We ran r2SCAN+rVV10 on Ge2As2Te5 (P-3m1) (-1.6% biaxial strain in the (10-10) plane) and found that its volume is 26.8 Å³/atom. We ran AK13 on ZrSn3S7Se (P3m1, no. 156) and found that its hole mass (harmonic mean over directions) is 0.710 m_e. We ran r2SCAN+D3(BJ) on InGaAl3Sb5 (R3m) and found that its hole mass (harmonic mean over directions) is 0.146 m_e. We ran DFT-PBEsol on HgSb2Te2Cl2 (C2/m, no. 12) and found that its mean electron mass is 0.11 m_e. We ran HLE16 on lead sulfide (P21/m, no. 11) and found that its mean electronic relative permittivity is 6.377 and its long-wavelength refractive index (mean over directions) is 2.525. Experiment gives PbS (Fm-3m) an electronic permittivity of 17 (infrared refractive index) and a refractive index of 4.1 (bulk). When Pb2Zn3S3Te2 (R3m, no. 160) is calculated with SG4, the volume is 27.4 Å³/atom. When Ca2Co3Au (R-3m, no. 166) is calculated with WC, the density of states within about 0.2 eV of the Fermi level is 0.823 states/eV per atom, the spin polarisation near the Fermi level is -59.78 % and the largest spin moment on one atom is 1.456 μB. When Ge2S3Se (Pm, no. 6) is calculated with DSH, the computed smallest direct gap is 1.256 eV.